Computed values

Calculations on γ-vanadium dihydride (Fm-3m) (ε_biax = -1% in the (001) plane) with DFT (PBE) yield a volume of 6.2 Å³/atom. Measurements on unstrained VH2 (Fm-3m) find a volume of 6.49 Å³/atom (diffraction). Calculations on zinc-blende gallium(III) antimonide (-2% strain applied along the [001] axis) with DFT (PBE) yield a volume of 29.8 Å³/atom. Calculations on GeC (germanium carbide) (R-3m) (+3% strain applied along the [1-100] axis) with GFN1-xTB (tight binding) yield a mean electron mass of 0.13 m_e. With DFT (PBEsol), we obtain for cubic barium difluoride (under 4 GPa) a shear modulus (Hill average) of 26.54 GPa, a Young's modulus (Hill average) of 71.79 GPa, an elastic constant C11 of 114.0 GPa, an elastic constant C12 of 64.82 GPa and an elastic constant C44 of 27.94 GPa. Experiment gives BaF2 (Fm-3m) at ambient pressure a shear modulus of 25.2 GPa (295 K, Hill average of single-crystal elastic constants), a Young's modulus of 65.8 GPa, a C11 of 89.1 GPa (single crystal, 300 K, adiabatic) and a C44 of 25.68 GPa (single crystal, 298 K). Experiment gives BaF2 (cubic, Fm-3m) at ambient pressure a C12 of 41.48 GPa (single crystal, 293 K). Calculations on SiSe2 (silicon(IV) selenide) (P41212) with PET-OMAD-S (machine-learned potential) yield a volume of 25.2 Å³/atom. Experiment gives SiSe2 (Ibam) a volume of 28.25 Å³/atom (diffraction). With DFT (PBEsol), we obtain for rock-salt caesium fluoride (ε_biax = -2% in the (001) plane) a hole mass (harmonic mean over directions) of 1.642 m_e, an energy relative to the unstrained cell of 4.798 meV/atom and a mean in-plane stress, positive in tension of -1.324 GPa. Calculations on ordered Si0.5Ge0.25Sn0.25 (Pmm2) (ε_biax = +1.5% in the (001) plane) with DFT (PBEsol) yield a longest distance from Ge to its first shell of neighbours of 2.606 Å and a strain normal to the (001) plane of -1.243 %. Calculations on zinc-blende ZnO (ε_biax = -3% in the (111) plane) with Tersoff (force field) yield a volume of 11.4 Å³/atom. When unstrained ZnO (P63mc) is measured, the volume is 11.90 Å³/atom (293 K, diffraction). With DFT (PBEsol), we obtain for zircon lutetium vanadate a bulk modulus of 147 GPa. In the lab, LuVO4 (I41/amd) shows a bulk modulus of 147 GPa (powder, high-pressure X-ray diffraction in methanol-ethanol). With DFT (PBEsol), we obtain for SrHgO2 (R-3m) (ε_biax = +1.5% in the (0001) plane) an elastic constant C33 of 178.3 GPa, an elastic constant C44 of 6.21 GPa, an energy relative to the unstrained cell of 2.197 meV/atom, a mean in-plane stress, positive in tension of 1.233 GPa and a Poisson's ratio (Hill average) of 0.373. With DFT (PBE), we obtain for wurtzite Si0.5Ge0.5 (P63mc) (ε_biax = -0.8% in the (0001) plane) a hole mass (harmonic mean over directions) of 0.178 m_e. Calculations on CaC2-type barium dioxide (under biaxial strain of +2.4% in the (001) plane, other dimensions fixed) with r2SCAN meta-GGA (remark: without LO-TO splitting) yield a top optical phonon of 907 cm-1. In the lab, unstrained BaO2 (I4/mmm) shows a highest zone-centre phonon of 843 cm⁻¹ (powder, Raman).